Calculated properties

tribarium silicate (Ba3SiO5) (P-43m, No. 215) was studied in PBEsol, where its V/N equals 18.0 A^3/atom. As measured, Ba3SiO5 (I4/mcm) has a volume of 16.62 Å³/atom (diffraction).
Within HSE06, ordered Al0.25Ga0.75P0.5Sb0.5 (Pm, No. 6) is found to have an average distance d_avg from Al to the 4 nearest atoms of 2.501 Å and an average distance d_avg from Ga to the 4 nearest atoms of 2.522 Å.
Within SevenNet-0+D3(BJ) (machine-learned potential), rocksaline MgMoN2 is found to have a V/N of 9.7 A^3/atom. Measurements on MgMoN2 (P63/mmc) find a volume of 9.68 Å³/atom (298 K, diffraction).
thallium bismuth sulfide (TlBiS2) (R3m, No. 160) was studied in LDA, where its V/N equals 25.4 A^3/atom. As measured, TlBiS2 (R-3m) has a volume of 26.59 Å³/atom (295 K, diffraction).
NaLiGa2Te4 (I-4) was studied in mBEEF, where its hole conductivity effective mass (directional harmonic mean) equals 0.462 m_e.
Within HSE06, C1 Ge1 O6 Sn1 (P312, No. 149) (remark: without LO-TO splitting) is found to have a highest phonon wavenumber at q = 0 (without LO–TO splitting) of 862 cm⁻¹.
NbCr2C2 (R-3m) (+0.75% uniaxial strain along [1-100]) was studied in SevenNet-l3i5 (machine-learned potential), where its V/N equals 10.6 A^3/atom.
Al1 C2 Nb2 W1 (P63mc, No. 186) was studied in r2SCAN, where its intrinsic resistivity at 300 K equals 66.7 μΩ cm.
Within PET-OMat-S (machine-learned potential), ordered In0.6Al0.4P (I-4m2, No. 119) (+2% (001) biaxial strain) is found to have an elastic strain energy of 5.578 meV/atom and a mean biaxial stress (tension positive) of 1.815 GPa.
Within r2SCAN, IrPdNi2Si2 (P4mm) is found to have an electronic DOS in a window of about ±0.2 eV centered on the Fermi energy of 0.343 states/eV per atom.
Ga1 La3 Zn2 (P4/mmm, No. 123) (+0.75% (100) biaxial strain) was studied in PBEsol, where its electronic DOS in a window of about ±0.2 eV centered on the Fermi energy equals 1.038 states/eV per atom, its elastic strain energy equals 0.499 meV/atom and its mean biaxial stress (tension positive) equals 0.448 GPa.
C1 V2 (P-3m1, No. 164) was studied in PET-OMat-S (machine-learned potential), where its V/N equals 10.9 A^3/atom. As measured, C1 V2 (Pbcn) has a volume of 10.99 Å³/atom (diffraction).
Al1 Pd2 Sr1 (P63/mmc, No. 194) was studied in PBEsol, where its formation energy per atom equals -0.73 eV per atom.
Sr2STe (R3m) was studied in AM05, where its theoretical band gap equals 1.78 eV.
Within HSE06, Mg2 N2 Ni1 (Fmmm, No. 69) is found to have a formation energy per atom of -0.50 eV per atom.
Within Stillinger-Weber (force field), Hg2Cd3S4Se (R3m) (remark: without LO-TO splitting) is found to have a highest phonon wavenumber at q = 0 (without LO–TO splitting) of 375 cm⁻¹.